Simulation summary

## rock salt calcium oxide
r2SCAN+D3(BJ)-ATM results
remark: without LO-TO splitting
highest optical phonon frequency at Γ: 291 cm^-1
measured: highest zone-centre phonon = 295 cm⁻¹ (infrared dielectric response)

## CoNbSi in No. 216
PET-OMAD-S (machine-learned potential) results
mean atomic volume: 14.4 Å³ per atom

## Al2Cu4Y in No. 139
PET-OMat-S (machine-learned potential) results
lowest Γ-point phonon frequency excluding acoustic modes (imaginary reported as negative): 109.4 cm^-1

## YAgS2 in P2/m
DFT (r2SCAN) results
mean atomic volume: 23.4 Å³ per atom

## LaAlCO in P63mc
DFT (PBEsol) results
remark: doubtful: two programs disagree under PBEsol
phonon thermal conductivity along the c-axis at room temperature: 11.69 W m-1 K-1

## cristobalite-type boron arsenate, -2.4% (110) biaxial strain
DFT (r2SCAN) results
lowest Γ-point phonon frequency excluding acoustic modes (imaginary reported as negative): 215.4 cm^-1
directionally averaged lattice thermal conductivity κ_L at room temperature: 40.31 W m-1 K-1
in-plane (⊥ c) lattice thermal conductivity at room temperature: 42.24 W m-1 K-1
phonon thermal conductivity along the c-axis at room temperature: 36.45 W m-1 K-1
average lattice thermal conductivity of the isotopically pure crystal at room temperature: 40.43 W m-1 K-1

## Al2PtCu in No. 47
hybrid DFT (HSE06) results
density of states N(E) averaged over approximately E_F ± 0.2 eV: 0.188 states/eV per atom
average electron speed at the Fermi level: 10.54 10⁵ m/s

## AlAu2NaF6 in No. 148
DFT (r2SCAN) results
mean atomic volume: 12.8 Å³ per atom

## Zn2Cd4Se2Te3S in No. 1, +1% (100) biaxial strain
DFT (r2SCAN) results
strain energy per atom: 1.651 meV/atom
mean in-plane stress σ_∥ (positive = tensile): 0.899 GPa

## CsK4CuO2S in P4/mmm
HISS+SOC results
elastic stiffness constant C13: 16.96 GPa
elastic stiffness constant C33: 64.26 GPa
elastic stiffness constant C44: 7.04 GPa
VRH Poisson's ratio: 0.313
longitudinal sound speed in the polycrystalline material: 3.989 km s⁻¹
speed of sound (shear waves, polycrystal): 2.083 km s⁻¹

## ordered RbCd0.5Zn0.5As in No. 187
DFT (PBEsol) results
elastic stiffness constant C44: 13.01 GPa
VRH Poisson's ratio: 0.246
longitudinal sound speed in the polycrystalline material: 3.453 km s⁻¹
speed of sound (shear waves, polycrystal): 2.005 km s⁻¹
θ_D from elastic constants: 213.2 K

## Ga2AlN2P in P3m1, -1% biaxial strain in the (11-20) plane
PET-OMAD-S (machine-learned potential) results
strain energy per atom: 2.313 meV/atom
mean in-plane stress σ_∥ (positive = tensile): -2.741 GPa

## Hf2TiGeC4 in P3m1, on the lattice of Hf2TiSiC4
hybrid DFT (HSE06) results
computed band gap E_g: 1.62 eV

## SnGe2Si5 in P-42m, +2% uniaxial strain along [001]
DFT (r2SCAN) results
average transverse strain: -0.520 %

## MgK2I4 in No. 139
DFT (PBEsol) results
elastic stiffness constant C33: 27.75 GPa
elastic stiffness constant C44: 3.34 GPa
longitudinal sound speed in the polycrystalline material: 2.517 km s⁻¹

## Zn3HgCd2Te6 in No. 156
hybrid DFT (HSE06) results
mean atomic volume: 32.1 Å³ per atom